Crystal  Space group  Case  Functional  Remark  Atomic volume [Å3/atom]  measured
Ta3B4  Immm  +1.2% biaxial strain in the (001) plane  r²SCAN  -  10.5  unstrained Ta3B4 (Immm): volume = 10.30 Å³/atom (diffraction)
BaHfAsPO8  Cm  -  PET-OMat-S (machine-learned potential)  -  16.0  -
Ag3CuRu2  Amm2  +0.75% equibiaxial strain in (001)  r²SCAN  -  15.6  -
Y2V2CSi2  C2/m  -  GGA-PBEsol  -  16.4  -
MgLi2SiTe4  I-42m  -  GGA-PBEsol  -  29.7  -
Mg2TiO4  Imma  -  rigid-ion Morse (force field)  -  11.0  -
TiNi6Ge  P4/mmm  -  HSE  -  11.2  -
Ag2BiAsSe4  Imma  -  N12  -  22.7  -
C6H4F8N2O6  P-1  +1.6% equibiaxial strain in (100)  HSE06+D3  -  11.0  unstrained C6H4F8N2O6 (P-1): volume = 11.69 Å³/atom (293 K, diffraction)
In3GaAs4  I4/mmm  +1.6% biaxial strain in the (001) plane  PET-OMat-S (machine-learned potential)  -  23.5  -
Pb4Sn2Se5Te  P3m1  under an applied pressure of 2 GPa  GGA-PBEsol  -  27.5  -
ordered Ta0.5Nb0.5C  P-6m2  -  GGA-PBEsol  -  11.0  -
β-MoB  Cmcm  +1.6% uniaxial strain along [010]  r²SCAN  -  10.4  unstrained MoB (I41/amd): volume = 10.23 Å³/atom (diffraction)
La2Ir3RhGe4  P-4m2  under an applied pressure of 5 GPa  SevenNet-l3i5 (machine-learned potential)  -  18.5  -
Co9ZnGa2  P4/mmm  -3% equibiaxial strain in (001)  CHGNet 0.3.0 (machine-learned potential)  -  11.3  -
Ba4WSnO8  P4/mmm  -  SCAN  -  15.9  -
MgSnBi2  I-42d  at 3 GPa  r²SCAN  -  35.0  -
B1 ScSb  -  -  SevenNet-0 (machine-learned potential)  -  25.8  volume = 25.05 Å³/atom (diffraction)
TaReTe4  Pmmn  -  rev-vdW-DF2  -  25.8  -
BaAlBO3F2  P6_3/m  under an applied pressure of 8 GPa  PET-OMAD-S (machine-learned potential)  -  11.0  BaAlBO3F2 (P63/m) at ambient pressure: volume = 12.12 Å³/atom (diffraction)
wurtzite GaP  -  under an applied pressure of 2 GPa  SCAN+rVV10  -  19.7  GaP (F-43m) at ambient pressure: volume = 20.24 Å³/atom (diffraction)
Ni2AuCuSn4  P312  -  PET-OMat-S (machine-learned potential)  -  19.2  -
Pb7Se3Te4  R-3m  uniaxial strain ε = -0.8% along [0001]  GFN1-xTB (tight binding)  -  28.2  -
Nb2MoO8  Cmm2  +2% equibiaxial strain in (001)  HSE  -  14.3  -
PdTi7Ge4  P-3m1  -  MACE-MPA-0 (machine-learned potential)  -  15.9  -
ordered In0.5Al0.5Sb  R3m  +1% equibiaxial strain in (0001)  PET-OMAD-S (machine-learned potential)  -  32.2  -
CdZn3Se2Te2  Pmm2  -  Stillinger-Weber (force field)  -  26.7  -
Hf2NbMo3  R-3m  -  mBEEF  -  17.9  -
C6H15N3O7  P2_1  under an applied pressure of 1 GPa  rVV10  -  8.1  C6H15N3O7 (P21) at ambient pressure: volume = 8.83 Å³/atom (293 K, diffraction)
Cr2B  Fddd  +1.2% biaxial strain in the (001) plane  HSE  -  9.2  unstrained Cr2B (I4/mcm): volume = 9.67 Å³/atom (diffraction)
chalcopyrite CdSiAs2  I-42d  +2% uniaxial strain along [001]  r²SCAN  -  24.1  -
Zn5MnPt6  Immm  -  SevenNet-0 (machine-learned potential)  not the ground state  14.7  -